First-principles data

compound	space group	case	theory	result	measured
cubic magnesium nickel hydride	Fd-3m	no spin	r2SCAN	volume 9.1 Å³ per atom	Mg2NiH4 (C2/m): volume 9.81 Å³/atom (diffraction)
cubic CsRbO	F-43m	-	AFQMC on cohesion (with the RPA's size correction)	cohesive energy by AFQMC 2.51 eV per atom; share of the cohesive energy that comes from correlation 67 %	-
tetragonal KCdP	P4/nmm	-	HSEsol	calculated least direct gap 1.27 eV; density 4.04 g/cm³; energy above competing phases -86 meV/atom	-
K3Sc4S8	R-3m	-	r2SCAN	calculated band gap 0.00 eV	-